First-principles data

With r²SCAN, we obtain for TaNb₂VO₁₀ (space group Pm, No. 6) (+2% axial strain in the [010] direction) a volume of 13.6 Å3/atom.
Calculations on ScB₅P₆ (space group Amm2, No. 38) with vdW-DF-cx yield a calculated electronic band gap of 0.00 eV.
With r²SCAN, we obtain for Rb₂NiP₂O₇ (space group Cm, No. 8) a maximum site-projected spin moment of 1.760 μ_B.
Calculations on ferroelectric LiNbO3 (space group R3c) (started as Cc) with GGA-PBEsol yield a volume of 10.5 Å3/atom. As measured, it has a volume of 10.62 Å³/atom (diffraction).
With rev-vdW-DF2, we obtain for GeBiSb₃Te₇ (space group P3m1, No. 156) ((11-20) plane strained biaxially by -4.5%, remaining dimensions unchanged) a strain energy of 44.28 meV per atom and an average of the two in-plane principal stresses (tension taken as positive) of -5.712 GPa.
With HSE, we obtain for Li3OCl (space group Pm-3m) (+1.5% biaxial strain in the (111) plane) a calculated electronic band gap of 6.40 eV.
With HSE06@PBE, we obtain for a sheet of BiSb3Se3Te3 (remark: doubtful) an IP of 5.06 eV.
Calculations on ordered Zn₃Mo₀.₅W₀.₅N₄ (space group Pm, No. 6) (+0.5% (010) biaxial strain) with r²SCAN yield a volume of 12.3 Å3/atom.
Calculations on LaPbAlTiO6 (space group F-43m) with r²SCAN yield a calculated minimum direct band gap of 3.083 eV.
With PET-OMAD-S (machine-learned potential), we obtain for a two-dimensional (2D) nanosheet of Bi an average in-plane Young's modulus Y2D of 30.97 N/m.
With GGA-PBEsol, we obtain for IrSn₂ (space group Fm-3m, No. 225) (at a pressure of 4 GPa) a length of lattice vector a of 6.278 Å, a mass density of 11.54 g/cm^3, an average nearest-neighbor distance of 2.718 Å, a shortest Sn–neighbor distance in the first coordination shell of 2.718 Å, a longest Sn bond length in the first coordination shell of 2.718 Å and a (V − V0)/V0 of -2.802 %. As measured, IrSn2 (cF12, Fm-3m) at ambient pressure has a = 6.34 Å.
With LAK, we obtain for Ti₃NiSi₈ (space group Pm-3m, No. 221) a volume of 16.8 Å3/atom.
With r²SCAN, we obtain for ordered Hf₀.₇₅Ti₀.₂₅O₂ (space group P-4m2, No. 115) a volume of 10.7 Å3/atom.
Calculations on ZrTi3O8 (space group P2/m) with GGA-PBE yield a lowest ω_opt(Γ) (< 0 if imaginary) of -165.0 cm^-1.
With GGA-PBEsol, we obtain for ordered Cd₀.₅Zn₀.₅Se₀.₅Te₀.₅ (space group Pmm2, No. 25) a lowest ω_opt(Γ) (< 0 if imaginary) of 45.36 cm^-1.
With r2SCAN+D3(BJ), we obtain for ordered SnS₀.₅Se₁.₅ (space group P-3m1, No. 164) a conduction-band effective mass of 0.30 m0.
Calculations on NaLiTa2O6 (space group Fm-3m) with GGA-PBEsol yield a Hill-averaged shear modulus GH of 112.5 GPa, a VRH Young's modulus of 286.1 GPa, a single-crystal elastic constant C11 of 478.6 GPa, a single-crystal elastic constant C12 of 73.71 GPa and a single-crystal elastic constant C44 of 74.28 GPa.
With MACE-MPA-0 (machine-learned potential), we obtain for ordered W₀.₅Mo₀.₅ (space group Cmmm, No. 65) (-1.2% (001) biaxial strain) (remark: without LO-TO splitting) a highest-frequency Γ mode without LO–TO splitting of 236 cm^-1.
With MACE-MPA-0 (machine-learned potential), we obtain for Hg2TeS (space group R-3m) a ΔHf of 0.01 eV per atom.
Calculations on rutile MoO2 (space group P42/mnm) with MACE-MPA-0 (machine-learned potential) yield a compression modulus of 220 GPa.
Calculations on CsGeI₂Br (space group Pmmm, No. 47) (-2% axial strain in the [100] direction) with GGA-PBE (remark: doubtful) yield a conduction-band effective mass of 0.21 m0.
Calculations on PbTiO₃ (space group Amm2, No. 38) with GGA-PBE yield a calculated electronic band gap of 2.24 eV.
With r²SCAN, we obtain for Fe₃CoB₄ (space group Pm, No. 6) (remark: doubtful: it includes the strain energy of another functional's geometry) a ΔHf of -0.22 eV per atom.
Calculations on Ba₃Zr₂SnO₉ (space group Cmmm, No. 65) with rigid-ion Morse (force field) yield a compression modulus of 171 GPa.